First-principles data

| Compound | Symmetry | Case | measured | Theory | Remark | Result |
|---|---|---|---|---|---|---|
| lonsdaleite germanium | - | relaxed from the hexagonal diamond structure | Ge (Fd-3m): volume = 22.63 Å³/atom (298 K, diffraction) | PBEsol | - | atomic volume 23.0 A^3/atom |
| InGaSe2 | P4/mmm | - | - | PBE | - | atomic volume 23.8 A^3/atom |
| bcc tungsten | - | (110) plane strained biaxially by +1.5% | - | EAM (force field) | - | elastic strain energy 11.99 meV/atom; half-trace of the in-plane stress tensor (compression negative) 8.345 GPa |
| KCd4P3 | R-3m | (0001) plane strained biaxially by -3% | - | PBEsol | - | strain perpendicular to the (0001) plane 2.259 % |
| WMo3S8 | P-6m2 | - | - | rVV10 | - | atomic volume 18.6 A^3/atom |
| cubic gallium(III) nitride | - | - | band gap = 3.23 eV (zincblende, 298 K) | GW (G0W0@PBE) | - | calculated lowest direct band-gap energy E_dir 2.770 eV |
| Zn2SSe | P3m1 | -4.5% biaxial strain in the (0001) plane | - | PBEsol | - | lattice parameter a 3.710 Å; cell length c 26.23 Å; D_calc 5.137 g/cm³; mean NN distance 2.319 Å; minimum first-shell distance around S 2.292 Å; maximum first-shell S–neighbour separation r_max 2.311 Å |
| PbSb2Te4 | I-4m2 | - | - | revTPSS | doubtful: it includes the strain energy of another functional's geometry | formation enthalpy -0.08 eV/atom |
| cubic strontium titanium oxide | Pm-3m | 3 GPa | - | TASK | doubtful | directionally averaged hole effective mass (harmonic mean) 1.171 m₀ |
| lithium hexafluorostannate | P-31m | - | - | GW (G0W0@PBE) | - | calculated electronic band gap 8.85 eV |
| Na5AgF6 | P2/m | - | - | PET-MAD-S 1.6 (machine-learned potential) | - | Hill shear modulus 25.82 GPa; E_Hill 66.90 GPa; ν (Hill average) 0.296; longitudinal sound velocity vl (polycrystalline) 4.919 km/s; transverse sound velocity vt of the polycrystalline aggregate 2.649 km/s; Debye temperature ΘD from the average sound velocity 377.7 K |
| GaAlP2 | Cm | - | - | PBEsol | - | frequency of the lowest Γ-point optical mode (negative values denote imaginary frequencies) 82.29 cm-1; ε∞ (isotropic average) 9.427; mean long-wavelength refractive index 3.070 |
| Ti3C2 MXene | P6_3/mmc | 4 GPa | - | PET-OMat-S (machine-learned potential) | - | atomic volume 12.0 A^3/atom |
| TaSn4S10 | P-3m1 | -0.8% [1-100] uniaxial strain | - | rVV10 | - | atomic volume 22.8 A^3/atom |
| La2YTiO6 | P4/mmm | 8 GPa | - | PBE | - | atomic volume 13.6 A^3/atom |
| rock-salt ScN | Fm-3m | +4.5% biaxial strain in the (001) plane | - | PBE | - | average DOS within approximately ±0.2 eV of the Fermi level 0.018 states/eV per atom; elastic strain energy 51.02 meV/atom; half-trace of the in-plane stress tensor (compression negative) 14.25 GPa |
| Li3Cr2Zn3 | P4mm | - | - | PBE | - | D_calc 4.214 g/cm³; mean NN distance 2.733 Å; lattice parameter a 3.998 Å; cell length c 7.914 Å; average nearest-neighbor distance at the 13-coordinate Cr site 2.880 Å |
| ScGe2SbSe5 | - | 2D sheet | - | HSE06 | - | calculated lowest direct band-gap energy E_dir 0.965 eV |
| GaB2Al3N6 | P31m | - | - | LDA | - | calculated electronic band gap 3.91 eV |
| ScVAs2 | R-3m | - | - | r²SCAN | doubtful: it includes the strain energy of another functional's geometry | formation enthalpy -0.99 eV/atom |
| AuAgSn2 | P-3m1 | - | - | LDA | - | formation enthalpy -0.13 eV/atom |
| Zr3GeO8 | P-43m | - | Zr3GeO8 (I-42m): volume = 10.91 Å³/atom (diffraction) | PBEsol | - | atomic volume 10.7 A^3/atom |
| Pb2AlNbO6 | P4/mmm | +1% biaxial strain in the (001) plane | - | PET-OMAD-S+D3(BJ) (machine-learned potential) | - | atomic volume 12.1 A^3/atom |
| NbTa2 | P-3m1 | - | - | revPBE | - | atomic volume 18.5 A^3/atom |
| In5Ga3Se8 | C2 | - | - | AM05 | - | atomic volume 26.6 A^3/atom |
| Li2CdSnPb2 | R3m | - | - | PBEsol | - | formation enthalpy -0.16 eV/atom |
| Al2TaNbN4O2 | P1 | - | - | LDA | - | directionally averaged hole effective mass (harmonic mean) 2.101 m₀ |
| MgSnGe2Sb4 | Cm | +3% uniaxial strain along [010] | - | LDA | doubtful | elastic strain energy 6.738 meV/atom |
| AgAlH4 | I4_1/a | in the unit cell of NaAlH4 | - | PBEsol+D3(BJ) | - | frequency of the lowest Γ-point optical mode (negative values denote imaginary frequencies) -76.28 cm-1 |
| MgGdIr4 | F-43m | - | - | PBEsol | - | average DOS within approximately ±0.2 eV of the Fermi level 0.934 states/eV per atom; spin polarization near the Fermi level 7.06 %; highest spin magnetic moment among all atomic sites 6.790 Bohr magnetons |
| In3AsSb2 | I4/mmm | (001) plane strained biaxially by -1.5% | - | PBEsol | - | calculated electronic band gap 0.00 eV |
| Al2SbPO8 | P222 | - | - | PBE+D3(BJ) | - | electron effective mass m* 0.71 m₀ |